First-principles data

Within r2SCAN, monoclinic Mo₄Nb₃ (C2/m, No. 12) is found to have an average DOS within approximately ±0.2 eV of the Fermi level of 0.500 states/eV per atom.

Within PBE, rock-salt HfN (Fm-3m, No. 225) is found to have an average DOS within approximately ±0.2 eV of the Fermi level of 0.314 states/eV per atom, a Fermi-surface average of v_F of 10.58 10⁵ m/s, a modulus of rigidity (Hill average) of 153.1 GPa, a modulus of elasticity (Hill average) of 385.7 GPa, a C12 of 112.2 GPa and a C44 of 114.7 GPa. In the lab, it shows a shear modulus of 141 GPa (isotropic average), a Young's modulus of 530 GPa (fcc), a C12 of 119 GPa (295 K, neutron scattering) and a C44 of 150 GPa (295 K, neutron scattering).

monoclinic Ti₃VSi₄ (Pm, No. 6) was studied in PBE, where its average DOS within approximately ±0.2 eV of the Fermi level equals 0.550 states/eV per atom.

β-tin-type InSb (I-4m2, No. 119) was studied in PBE, where its average DOS within approximately ±0.2 eV of the Fermi level equals 0.405 states/eV per atom and its Fermi-surface average of v_F equals 12.01 10⁵ m/s.

WReS2Se2 (P-6m2) (+1.6% biaxial strain in the (11-20) plane, other dimensions held) was studied in PBE+D3(BJ), where its average DOS within approximately ±0.2 eV of the Fermi level equals 0.402 states/eV per atom, its strain energy equals 3.821 meV/atom and its average in-plane stress (tensile positive) equals 2.196 GPa.

orthorhombic Si₄CGe₃ (Amm2, No. 38) (uniaxially strained by -3% along [100]) was studied in PBEsol (remark: doubtful), where its average DOS within approximately ±0.2 eV of the Fermi level equals 0.142 states/eV per atom.

Within PBEsol, tetragonal Al₂FeLaO₆ (P4/mmm, No. 123) (remark: doubtful) is found to have an average DOS within approximately ±0.2 eV of the Fermi level of 0.123 states/eV per atom and a spin polarization near E_F of -86.00 %.

orthorhombic ordered Ge₀.₅SiSn₀.₅C (Imm2, No. 44) was studied in PBEsol, where its average DOS within approximately ±0.2 eV of the Fermi level equals 0.275 states/eV per atom.